crystal & space group & system & functional & result & measured \\
\hline
SnGeO$_4$ & Cmmm, #65 & - & r2SCAN meta-GGA & a-axis lattice constant 6.437 angstrom; lattice constant b 6.551 angstrom; c-axis lattice parameter 3.050 angstrom; crystal density 6.593 g/cm^3; mean nearest-neighbor separation 1.924 angstrom & - \\
NbLiS$_3$ & R3c, #161 & - & DFT (PBE) & a-axis lattice constant 6.323 angstrom; c-axis lattice parameter 17.00 angstrom; crystal density 3.318 g/cm^3; mean nearest-neighbor separation 2.362 angstrom; smallest first-neighbour distance of sulfur 2.316 angstrom; d$_{max}$ from S to its first coordination shell 2.648 angstrom & - \\
WTaCN & Cm, #8 & +1.5% uniaxial strain along [010] & DFT (PBEsol) & a-axis lattice constant 7.585 angstrom; lattice constant b 2.964 angstrom; c-axis lattice parameter 5.037 angstrom; crystal density 15.28 g/cm^3; mean nearest-neighbor separation 2.178 angstrom; smallest first-neighbour distance of tungsten 2.184 angstrom & - \\
NbTaN$_2$ & P$\bar{6}$, #174 & - & DFT (PBE) & a-axis lattice constant 5.236 angstrom; c-axis lattice parameter 5.830 angstrom; crystal density 10.86 g/cm^3; mean nearest-neighbor separation 2.096 angstrom; smallest first-neighbour distance of tantalum 2.165 angstrom; d$_{max}$ from Ta to its first coordination shell 2.173 angstrom & - \\
La3Sc2P5 & C2/m & at 6 GPa & DFT (PBEsol) & a-axis lattice constant 13.01 angstrom; lattice constant b 3.949 angstrom; c-axis lattice parameter 9.689 angstrom; crystal density 5.060 g/cm^3; mean nearest-neighbor separation 2.721 angstrom; mean P-site bond distance (CN = 6) 2.795 angstrom & - \\
HZO & P$\bar{4}$m2, #115 & at 4 GPa & DFT (PBE) & a-axis lattice constant 3.586 angstrom; c-axis lattice parameter 5.195 angstrom; crystal density 8.297 g/cm^3; mean nearest-neighbor separation 2.071 angstrom; smallest first-neighbour distance of oxygen 2.065 angstrom; d$_{max}$ from O to its first coordination shell 2.076 angstrom & - \\
TiLa$_2$MgO$_6$ & P2$_1$/c, #14 & at 6 GPa & DFT (PBE) & a-axis lattice constant 5.532 angstrom; lattice constant b 5.564 angstrom; c-axis lattice parameter 9.578 angstrom; crystal density 6.148 g/cm^3; mean nearest-neighbor separation 2.054 angstrom; smallest first-neighbour distance of oxygen 1.955 angstrom & TiLa2MgO6 (P21/c): a = 5.564 Å (powder XRD, on the paper's own axes) \\
CdZnTe2 & P-4m2 & -0.8% uniaxial strain along [001] & DFT (PBE) & a-axis lattice constant 4.524 angstrom; c-axis lattice parameter 6.388 angstrom; crystal density 5.498 g/cm^3; mean nearest-neighbor separation 2.734 angstrom; smallest first-neighbour distance of zinc 2.697 angstrom; d$_{max}$ from Zn to its first coordination shell 2.697 angstrom & - \\
TiHfS$_4$ & P$\bar{3}$m1, #164 & - & PBE+D3(BJ) & a-axis lattice constant 3.493 angstrom; c-axis lattice parameter 11.27 angstrom; crystal density 4.943 g/cm^3; mean nearest-neighbor separation 2.477 angstrom & - \\
Al$_2$VTaSc$_2$As$_2$ & Pm, #6 & at 1.5 GPa & DFT (PBEsol) & a-axis lattice constant 5.202 angstrom; lattice constant b 3.748 angstrom; c-axis lattice parameter 6.757 angstrom; crystal density 6.625 g/cm^3; mean nearest-neighbor separation 2.573 angstrom; smallest first-neighbour distance of vanadium 2.605 angstrom & - \\
BaH2Cu3V2O10 & C2/m & -1% biaxial strain in the (010) plane & DFT (PBEsol) & a-axis lattice constant 10.08 angstrom; lattice constant b 6.058 angstrom; c-axis lattice parameter 7.711 angstrom; crystal density 4.772 g/cm^3; mean nearest-neighbor separation 1.621 angstrom; smallest first-neighbour distance of copper 1.868 angstrom & BaH2Cu3V2O10 (C2/m): a = 10.271, b = 5.911, c = 7.711 Å (on the paper's own axes); unstrained BaH2Cu3V2O10 (vesignieite): density = 4.682 g/cm³ (single crystal, calculated specific gravity, X-ray cell) \\
h-BN & P63/mmc & -2.4% uniaxial strain along [1-100] & rev-vdW-DF2 & a-axis lattice constant 2.469 angstrom; c-axis lattice parameter 6.538 angstrom; crystal density 2.354 g/cm^3; mean nearest-neighbor separation 1.425 angstrom; smallest first-neighbour distance of boron 1.425 angstrom; d$_{max}$ from B to its first coordination shell 1.442 angstrom & unstrained BN (hexagonal, P63/mmc): density = 2.3 g/cm³ (theoretical full density); unstrained BN (hexagonal, h-BN, P63/mmc): a = 2.507 Å (297 K) \\
Al$_8$C$_4$S$_3$O & R3m, #160 & - & DFT (PBEsol) & a-axis lattice constant 6.761 angstrom; c-axis lattice parameter 18.02 angstrom; crystal density 2.626 g/cm^3; mean nearest-neighbor separation 1.992 angstrom; smallest first-neighbour distance of aluminum 1.878 angstrom; d$_{max}$ from Al to its first coordination shell 1.994 angstrom & - \\
AlB2-type holmium diboride & - & - & DFT (PBE) & a-axis lattice constant 3.263 angstrom; c-axis lattice parameter 3.856 angstrom; crystal density 8.712 g/cm^3; mean nearest-neighbor separation 2.154 angstrom & a = 3.279, c = 3.811 Å (AlB2 type, X-ray powder diffraction), density = 8.72 g/cm³ (hexagonal, theoretical density) \\
Ge$_8$S$_2$Se$_5$Te & Pm, #6 & - & rev-vdW-DF2 & a-axis lattice constant 8.797 angstrom; lattice constant b 3.884 angstrom; c-axis lattice parameter 10.99 angstrom; crystal density 5.162 g/cm^3; mean nearest-neighbor separation 2.553 angstrom; β angle of the conventional unit cell 90.45 deg & - \\
actinium nitride & P6$_3$mc, #186 & - & r2SCAN meta-GGA & a-axis lattice constant 4.287 angstrom; c-axis lattice parameter 6.272 angstrom; crystal density 8.019 g/cm^3; mean nearest-neighbor separation 2.543 angstrom & - \\